Calculated properties

[rMS-RPBEl] Cr₂Ta (space group Fd3̄m, no. 227): calculated bandgap = 0.00 eV
[TPSS] B20 chromium monosilicide, biaxially strained by +1.5% in the (110) plane: calculated bandgap = 0.00 eV [experiment: unstrained CrSi (P213): band gap = 0 eV (metallic, no gap)]
[HSEsol] Ca2Ir3Si (space group R-3m): calculated bandgap = 0.00 eV
[PBEsol+DMFT] V₃Si₅C₈ (space group P3m1, no. 156), fixed Nb₃Si₅C₈ cell: calculated bandgap = 0.00 eV
[B3LYP] mercury dichloride (space group Pnma, no. 62): calculated bandgap = 4.57 eV [experiment: band gap = 4.4 eV]
[PBEsol] AuAgNi₂W₂ (space group Imma, no. 74): calculated bandgap = 0.00 eV
[HSE06] Zn₂Hg₃Mg₂Te₇ (space group R3m, no. 160), biaxially strained by -1.5% in the (101̄0) plane: calculated bandgap = 0.92 eV
[LDA] Y3P2 (space group R-3m): calculated bandgap = 0.00 eV
[HSE06] Al₃Ru₂ (space group I4/mmm, no. 139), uniaxially strained by -1.5% along [100]: calculated bandgap = 0.00 eV
[r²SCAN] Cr₂BaO₅ (space group Pmmn, no. 59), +4.5% strain along [001], no Poisson relaxation: calculated bandgap = 0.97 eV
[mBEEF] Ca4Sn3O10 (space group I4/mmm): calculated bandgap = 2.76 eV
[AM05] AuPd2CuSn2 (space group P3m1): calculated bandgap = 0.00 eV
[r²SCAN+SOC] Sn₂InLa₆ (space group P6̄2m, no. 189): calculated bandgap = 0.00 eV
[HSE06] KHf2PbO6 (space group C2/c): calculated bandgap = 0.00 eV
[HSE06] trigonal barium disilicide (space group P3̄m1, no. 164), -3% strain along [11̄00], no Poisson relaxation: calculated bandgap = 0.00 eV [experiment: unstrained BaSi2 (Pnma): band gap = 1.24 eV (diffuse reflectance)]
[HSE12s] Cr₆Ti₂C₄AsP₃ (space group Cm, no. 8): calculated bandgap = 0.00 eV